First-principles data

formula	space group	system	functional	remark	result	lab value
orthorhombic BaI2	Pnma	-	RPBE	it relaxed far from the starting structure	theoretical direct gap Eg^dir 3.89 eV	-
lithium gallium oxide (LiGaO₂)	Pna2₁, no. 33	-	rVV10	-	C33 158 GPa; C44 47.3 GPa; C66 49.1 GPa	-
BaCu₂GeS₄	P3₁21, no. 152	-	r2SCAN0	-	formation energy per atom -1.1 eV atom⁻¹	-
sulvanite Cu3NbS4	P-43m	-	r2SCAN+rVV10	-	unit-cell parameter a 5.441 angstrom	a = 5.501 Å (powder XRD)
monoclinic ZnAs₂	-	-	r2SCANh	-	theoretical direct gap Eg^dir 0.97 eV	band gap = 0.9 eV (298 K)
Cr2GaC	P63/mmc	-	revPBE+D3	-	G_iso 136 GPa; Young's modulus of a randomly oriented polycrystal 329 GPa; isotropic Poisson ratio ν 0.211; C11 351 GPa; C12 79.5 GPa; C13 123 GPa	-
zinc blende BP	F-43m, no. 216	-	MS2	-	G_iso 178 GPa; Young's modulus of a randomly oriented polycrystal 399 GPa; isotropic Poisson ratio ν 0.123; C11 370 GPa; C12 79.9 GPa; C13 79.9 GPa	shear modulus = 157 GPa (polycrystal, derived from nanoindentation modulus and X-ray bulk modulus), Young's modulus = 324 GPa, Poisson's ratio = 0.19, C11 = 315 GPa (cubic, single crystal, 298 K), C12 = 100 GPa (zincblende, 298 K, Brillouin scattering)
lutetium germanide (Lu₅Ge₃)	P6₃/mcm, no. 193	-	HSE06 hybrid DFT	-	formation energy per atom -0.9 eV atom⁻¹	formation enthalpy = -744.8 kJ/mol (298.15 K)
otavite (CdCO₃)	R-3c, no. 167	-	HSEsol, Reuss's bound, as under hydrostatic pressure	-	incompressibility 104 GPa	bulk modulus = 97 GPa (calcite structure, powder, 300 K, high-pressure energy-dispersive XRD)
wurtzite InN	P6₃mc, no. 186	-	PBE+D3	without LO-TO splitting	highest phonon wavenumber at q = 0 (without LO–TO splitting) 555 1/cm	InN (F-43m): highest zone-centre phonon = 457 cm⁻¹ (film, Raman scattering)
rubidium zirconium fluoride (Rb₂ZrF₆)	P-3m1, no. 164	-	HSEsol	the highest polar mode's	transverse optical phonon frequency at the Γ point 509 1/cm	-
ZnSc₂S₄ thiospinel	-	on the r2SCAN structure	B3LYP	-	theoretical electronic band gap 1.9 eV	optical gap = 2.1 eV (spinel, optical absorption)
potassium copper niobium sulfide (K₂CuNbS₄)	Fddd, no. 70	on the r2SCAN+rVV10 structure	PBE0	-	theoretical electronic band gap 3.7 eV	-
LiH	Fm-3m	-	DFT (PBEsol)	-	G_iso 44.8 GPa; Young's modulus of a randomly oriented polycrystal 95.8 GPa; isotropic Poisson ratio ν 0.0692; C11 90.4 GPa; C12 10.4 GPa; C13 10.4 GPa	shear modulus = 35.6 GPa (powder, ultrasonic pulse-echo), Young's modulus = 77.6 GPa (powder, ultrasonic pulse-echo), Poisson's ratio = 0.08 (polycrystal, 298 K, 7Li isotope, ultrasound), C11 = 67.5 GPa (NaCl type, single crystal, 298 K, 7Li isotope, ultrasonic), C12 = 15 GPa (single crystal, ultrasonic)
tantalum chloride (TaCl₄)	C2/m, no. 12	-	HSE06+D3	-	cell volume per atom 24 Å3/atom	volume = 24.57 Å³/atom (diffraction)
AlB2-type MgB2	P6/mmm	-	B3LYP	-	G_iso 120 GPa; Young's modulus of a randomly oriented polycrystal 283 GPa; isotropic Poisson ratio ν 0.182; C11 432 GPa; C12 51.7 GPa; C13 25.6 GPa	shear modulus = 115.6 GPa (polycrystal, 295 K, resonant ultrasound spectroscopy), Young's modulus = 273.5 GPa (ceramic, resonant ultrasound spectroscopy), Poisson's ratio = 0.181 (ceramic, resonant ultrasound spectroscopy)
hauerite (MnS₂)	Pa-3, no. 205	-	r2SCAN0	in its own antiferromagnetic order	net spin moment 0.0 μ_B/atom	-
B1 AgBr	-	-	rev-vdW-DF2	-	formation energy per atom -0.3 eV atom⁻¹	formation enthalpy = -100.4 kJ/mol, or -0.5203 eV/atom (bromargyrite, 298 K)
CeRh3	Pm-3m	-	vdW-DF2	-	unit-cell parameter a 4.204 angstrom	a = 4.012 Å (Cu3Au type)
hexagonal Laves phase LaOs₂	-	-	r2SCAN+rVV10	-	spin magnetic moment μS on the osmium atom 0.00 μB	-
B1 ZrC	-	-	optB88-vdW	-	cell volume per atom 13 Å3/atom	volume = 12.98 Å³/atom (298 K, diffraction)
CuFeS2	I-42d	on the r2SCAN structure	TASK	-	theoretical direct gap Eg^dir 0.96 eV	CuFeS2 (I-42d): smallest direct gap = 0.76 eV (film, spectroscopic ellipsometry)
cesium mercury sulfide (Cs₂Hg₃S₄)	Ibam, no. 72	on the r2SCAN+rVV10 structure	mBJ	-	theoretical direct gap Eg^dir 2.92 eV	band gap = 2.81 eV (direct)
delafossite CuGaO₂	R-3m, no. 166	-	vdW-DF3-opt2	-	cell volume per atom 11 Å3/atom	volume = 11.32 Å³/atom (diffraction)